Calculated properties

CsSnCl3 (R3c) by the Wannier-Mott model (on r²SCAN's masses and permittivity) → Wannier exciton Bohr radius a_X 3.7 Å, Wannier-Mott exciton binding energy 0.555 eV
Li5Pt3Sb3 (I-4m2) by r2SCAN meta-GGA → V/N 16.7 Å^3/atom
YCuS2 (yttrium copper sulfide) (#62) by r2SCAN meta-GGA → V/N 20.7 Å^3/atom; vs observed: volume 21.06 Å³/atom (diffraction)
CoSe2Cl2 (#10), wavelength: 2000, thickness: 10 by r²SCAN+rVV10, from the optical spectrum → plasma frequency of the conduction electrons 2.47 eV
Y3SbTeSe2 (#123) by r²SCAN+rVV10 → mass per unit volume 5.31 g/cm3, cohesive energy 5.08 eV per atom, D(E_F) 0.032 per eV per atom
KPbF3 (potassium lead fluoride) (#161) by r2SCAN meta-GGA → mass per unit volume 5.24 g/cm3, energy relative to competing phases 7 meV per atom, cohesive energy 3.96 eV per atom
half-Heusler TiPtSn (F-43m) by an independent-particle absorption spectrum (r²SCAN, shifted to HSE06's gap) (remark: by direct transitions alone, 0.87 eV above the indirect gap) → photon energy at α = 1 × 10⁴ cm⁻¹ 2.18 eV
Li2RhAs (lithium rhodium arsenide) (#216) by DFT (PBEsol) → ω_ln 9.2 meV, clean-limit London penetration depth 46 nm, coherence length ξ of the defect-free superconductor 46 nm, relative spread of the superconducting gap Δ_k across the Fermi surface 28 %, twice the first moment of the Eliashberg function α²F(ω) 267 meV²
Rb2LiCoF6 (rubidium lithium cobalt fluoride) (#225) by r²SCAN+U → enthalpy of formation -2.78 eV per atom
YScS2 (yttrium scandium sulfide) (#227) by isotropic Eliashberg theory in r²SCAN → isotropic Eliashberg T_c (r2SCAN) 5.5 K
intermetallic BaCa2PtAu3 (#44) by r2SCAN meta-GGA → V/N 25.9 Å^3/atom
TlP (thallium phosphide) (#152) by r2SCAN meta-GGA → mass per unit volume 6.96 g/cm3, energy relative to competing phases 183 meV per atom, cohesive energy 2.60 eV per atom, D(E_F) 0.30 per eV per atom
LaYAg (Pnma) by r2SCAN meta-GGA → magnetic moment 0.00 μ_B/atom
rock-salt CsH (#225) by r²SCAN+rVV10 → pressure coefficient of the mean refractive index 45.98 10⁻³ per GPa, maximum stress-optic constant C 22.67 per TPa, largest longitudinal-mode acousto-optic figure of merit 36.7 10⁻¹⁵ s³/kg
Li5Nd9Ti16O48 (Pm) by r2SCAN meta-GGA (remark: 4f moments left out) → magnetic moment 0.00 μ_B/atom
KCaF3 (potassium calcium fluoride) (#63), temperature: 300 by Boltzmann equation in PET-MAD, on a structure that the potential relaxed and DFT didn't → average phonon thermal conductivity at 300 K from Boltzmann transport with an ML potential 2.87 W/(m K), phonon thermal conductivity in the direction of highest conductivity at 300 K from Boltzmann transport calculations with an ML potential 3.81 W/(m K), lattice thermal conductivity along the least conductive direction at 300 K (BTE, machine-learned potential) 1.83 W/(m K), κ_ph anisotropy ratio (max/min, 300 K, MLFF + BTE) 2.08, Tr(κ_L)/3 of the isotope-pure crystal at 300 K from the phonon Boltzmann equation with an ML interatomic potential 2.88 W/(m K), phonon ⟨Γ/ω⟩ at 300 K (MLIP, BTE) 4.0 %